Simulation summary

TlSnSe3 (space group P-31m)
functional: DFT (LDA)
E_form: -0.15 eV atom⁻¹

ScHfO (space group P4/nmm)
functional: optB86b-vdW
E_form: -2.09 eV atom⁻¹

Fe3RuAl8 (space group Immm)
functional: DFT (PBEsol)
remark: doubtful: it relaxed to a cell whose proportions differ from the given one's by over 8%
shear modulus (VRH average): 114.9 GPa
Young's modulus (Voigt–Reuss–Hill average): 278.7 GPa
highest phonon frequency at q = 0 for the cell used in the calculation: 463.1 cm-1
energy relative to the composition-weighted average of RuAl2 and FeAl2 in their I4/mmm forms: 12.54 meV per atom
VRH Poisson's ratio: 0.213
longitudinal acoustic velocity (polycrystalline average): 7.762 km/s

TiSiC2 (space group R3m), biaxially strained by +2% in the (0001) plane
functional: HISS
V/N: 11.8 Å³/atom

GaAl2Sb3 (space group Imm2)
functional: hybrid DFT (HSE06)
theoretical smallest direct gap: 1.668 eV

Na4AgF4Br (space group Cm)
functional: DFT (r2SCAN)
density: 3.724 g/cm3
⟨d_NN⟩: 2.256 Å
a: 10.91 Å
length of lattice vector b: 5.229 Å
lattice parameter c: 7.552 Å
lattice angle β of the conventional cell: 132.6 deg

ordered ScSb0.2P0.8 (space group Immm)
functional: DFT (r2SCAN)
lowest zone-centre optic mode frequency (negative when imaginary): 85.22 cm-1

AgAlS2 (space group P3m1)
functional: DFT (r2SCAN)
V/N: 18.3 Å³/atom
expt.: volume = 18.14 Å³/atom (diffraction)

Ag2CdGeSeTe3 (space group Cm), ε_[100] = +2%, uniaxial
functional: Hartree-Fock
remark: doubtful
theoretical smallest direct gap: 6.203 eV

PN2Br5 (space group P1)
functional: rVV10
shear modulus (VRH average): 3.19 GPa
Young's modulus (Voigt–Reuss–Hill average): 8.14 GPa
VRH Poisson's ratio: 0.276

SnPbSi2O8 (space group P2/m)
functional: hybrid DFT (HSE06)
theoretical E_gap: 2.57 eV

ZnGaNO (space group Pmc21), fixed ZnAlNO cell
functional: HSE06+BSE
refractive index at 589 nm including excitonic effects: 2.308

MgCd4Se2Te3 (space group R3m), at 4 GPa
functional: PET-OMat-S (machine-learned potential)
lowest zone-centre optic mode frequency (negative when imaginary): 17.21 cm-1

HfSi3CGe3 (space group R3m)
functional: GFN1-xTB (tight binding)
V/N: 21.0 Å³/atom

TaGeSi (space group Fdd2)
functional: DFT (r2SCAN)
density: 10.12 g/cm3
⟨d_NN⟩: 2.563 Å
a: 4.863 Å
length of lattice vector b: 8.685 Å
lattice parameter c: 8.754 Å
mean Ta-site bond distance (CN = 10): 2.772 Å

P-Ti3AlC
functional: optB88-vdW
mean density of states in a window of roughly ±0.2 eV centred on E_F: 0.611 states/eV per atom